| Crystal | Symmetry | System | Functional | Remark | Result | experiment |
|---|---|---|---|---|---|---|
| AgCuAu2Sn2 | Immm | +2% biaxial strain in the (010) plane | GGA-PBEsol | - | electronic density of states near the Fermi level (within about 0.2 eV) 0.368 states/eV per atom | - |
| titanium monosilicide | Cmmm | +1.6% uniaxial strain parallel to [001] | DFT-LDA | - | electronic density of states near the Fermi level (within about 0.2 eV) 0.540 states/eV per atom; strain energy per atom 1.979 meV/atom; σ (uniaxial, tension positive) 2.936 GPa | - |
| La2RuAlO6 | P4/mmm | pressure: 5 GPa | GGA-PBE | - | electronic density of states near the Fermi level (within about 0.2 eV) 0.341 states/eV per atom; spin polarisation near the Fermi level -5.75 % | - |
| fcc cobalt | - | - | GGA-PBE | - | electronic density of states near the Fermi level (within about 0.2 eV) 1.174 states/eV per atom; ⟨vF⟩ 3.743 10⁵ m/s; spin polarisation near the Fermi level -73.58 %; maximum site-projected spin moment 1.739 μB | Co (cubic close-packed (fcc), nanocrystalline, Fm-3m): ordered moment 1.8 μB (film, 21.6 nm, for Co, 300 K, SQUID magnetometry) |
| FeCoNi2 | Pmmm | -1% biaxial strain parallel to (001) | DFT-LDA | - | electronic density of states near the Fermi level (within about 0.2 eV) 0.844 states/eV per atom; ⟨vF⟩ 2.910 10⁵ m/s; spin polarisation near the Fermi level -65.18 %; maximum site-projected spin moment 2.754 μB | - |
| hexagonal close-packed lead | - | - | WC | - | electronic density of states near the Fermi level (within about 0.2 eV) 0.564 states/eV per atom | - |
| hafnium carbide | P6_3/mmc | - | GGA-PBEsol | - | electronic density of states near the Fermi level (within about 0.2 eV) 0.092 states/eV per atom | - |
| CsSb2 | Fd-3m | - | PBEsol+D3(BJ) | doubtful | electronic density of states near the Fermi level (within about 0.2 eV) 0.918 states/eV per atom | - |
| Ag3In3SnSb | Pmm2 | -1.2% uniaxial strain along [010] | vdW-DF-cx | - | electronic density of states near the Fermi level (within about 0.2 eV) 0.362 states/eV per atom | - |
| TiTaNbN3 | Imm2 | +1% uniaxial strain along [010] | WC | - | electronic density of states near the Fermi level (within about 0.2 eV) 0.408 states/eV per atom | - |
| D022 niobium trialuminide | I4/mmm | +2.4% uniaxial strain parallel to [001] | PW91 | - | electronic density of states near the Fermi level (within about 0.2 eV) 0.144 states/eV per atom; strain energy per atom 7.083 meV/atom; σ (uniaxial, tension positive) 5.792 GPa | - |
| HfSi2 | Fddd | on the lattice of VSi2 | GGA-PBEsol | - | electronic density of states near the Fermi level (within about 0.2 eV) 0.265 states/eV per atom | - |